{"formula": "hexagonal NaSnBr₃ (sodium tin tribromide)", "sg": "P6₃", "xc": "r2SCAN+rVV10", "cell volume per atom [A^3/atom]": 31.6}
{"formula": "triclinic RbSi₄(SeH)₃Se₇", "sg": "P1", "xc": "r2SCAN+rVV10", "cell volume per atom [A^3/atom]": 27.5}
{"formula": "tetragonal KBa(N₃)₂F", "sg": "I4/mcm", "xc": "r2SCAN+rVV10", "cell volume per atom [A^3/atom]": 16.4}
{"formula": "orthorhombic LuTe₂", "sg": "Immm", "xc": "r2SCAN+rVV10", "cell volume per atom [A^3/atom]": 28.8}
{"formula": "monoclinic PbGeS₃", "sg": "Cc", "xc": "r2SCAN+rVV10", "cell volume per atom [A^3/atom]": 26.0}
{"formula": "hexagonal zinc telluride", "sg": "P6₃mc", "xc": "r2SCAN", "cell volume per atom [A^3/atom]": 28.6, "lab value": "volume 27.59 Å³/atom (diffraction)"}
{"formula": "tetragonal CaCdPb₂", "sg": "P4/mmm", "xc": "r2SCAN", "cell volume per atom [A^3/atom]": 27.6}
{"formula": "cubic FeZrS", "sg": "F4̄3m", "xc": "r2SCAN", "cell volume per atom [A^3/atom]": 14.9}
{"formula": "tetragonal Rb₂PtCl₂F₄", "sg": "I4/mmm", "xc": "r2SCAN+rVV10", "cell volume per atom [A^3/atom]": 19.6}
{"formula": "tetragonal CaGa₄", "sg": "I4/mmm", "xc": "r2SCAN", "cell volume per atom [A^3/atom]": 19.8}
{"formula": "trigonal Na₆H(CN₂)₂F", "sg": "P3̄m1", "xc": "HSE06", "cell volume per atom [A^3/atom]": 13.8}
{"formula": "monoclinic SrNF", "sg": "C2/m", "xc": "rev-vdW-DF2", "cell volume per atom [A^3/atom]": 15.7}
{"formula": "Rb2NbVO6", "sg": "P21/m", "xc": "r2SCAN", "cell volume per atom [A^3/atom]": 17.9}
{"formula": "rhombohedral LiZr₃C₂O₂", "sg": "R3̄m", "xc": "r2SCAN", "cell volume per atom [A^3/atom]": 12.0}
{"formula": "cubic LiYZn₂", "sg": "Fm3̄m", "xc": "r2SCAN", "cell volume per atom [A^3/atom]": 18.9}
{"formula": "rhombohedral Na₂Ca₂NCl₃", "sg": "R3̄m", "xc": "r2SCAN", "cell volume per atom [A^3/atom]": 20.1}
{"formula": "hexagonal NH₃ (azane)", "sg": "P6₃/mmc", "xc": "r2SCAN+rVV10", "cell volume per atom [A^3/atom]": 9.8}
{"formula": "B2 LuAu", "sg": "Pm3̄m", "xc": "LDA", "cell volume per atom [A^3/atom]": 20.3, "lab value": "volume 21.35 Å³/atom (diffraction)"}
{"formula": "tetragonal CsPbHgF₃", "sg": "P4mm", "xc": "r2SCAN", "cell volume per atom [A^3/atom]": 25.1}
{"formula": "Tl(CN)2", "sg": "I41/a", "xc": "r2SCAN", "cell volume per atom [A^3/atom]": 21.2}
{"formula": "TiS2", "sg": "P-3m1", "xc": "r2SCAN", "cell volume per atom [A^3/atom]": 20.2, "lab value": "volume 19.14 Å³/atom (diffraction)"}
{"formula": "orthorhombic La₃BiO₄Br₄", "sg": "Pmm2", "xc": "r2SCAN+rVV10", "cell volume per atom [A^3/atom]": 21.2}
{"formula": "cubic NbRe₂Si", "sg": "Fm3̄m", "xc": "r2SCAN", "cell volume per atom [A^3/atom]": 14.7}
{"formula": "monoclinic CsSbO₂", "sg": "C2/c", "xc": "HSE06", "cell volume per atom [A^3/atom]": 24.8}
{"formula": "C15 TiCr₂", "xc": "r2SCAN", "cell volume per atom [A^3/atom]": 13.2, "lab value": "TiCr2 (P63/mmc): volume 14.05 Å³/atom (diffraction)"}
{"formula": "SrGe3", "sg": "P63/mmc", "xc": "r2SCAN", "cell volume per atom [A^3/atom]": 23.6}
{"formula": "hexagonal K₇NaSe₃", "sg": "P6₃mc", "xc": "r2SCAN+rVV10", "cell volume per atom [A^3/atom]": 35.8}
{"formula": "NaLiBi2Te4", "sg": "R-3m", "xc": "r2SCAN", "cell volume per atom [A^3/atom]": 31.5}
{"formula": "Li2ZnSi", "sg": "P63/mmc", "xc": "r2SCAN+rVV10", "cell volume per atom [A^3/atom]": 15.5, "lab value": "Li2ZnSi (P-3m1): volume 16.06 Å³/atom (diffraction)"}
{"formula": "tetragonal Zr₂NbVSb₂", "sg": "P4̄m2", "xc": "r2SCAN", "cell volume per atom [A^3/atom]": 20.3}
{"formula": "trigonal CaGaSiH", "sg": "P3m1", "xc": "r2SCAN", "cell volume per atom [A^3/atom]": 17.0, "lab value": "volume 17.26 Å³/atom (diffraction)"}
{"formula": "hexagonal NaAs₄O₆I", "sg": "P6/mmm", "xc": "r2SCAN+rVV10", "cell volume per atom [A^3/atom]": 17.7}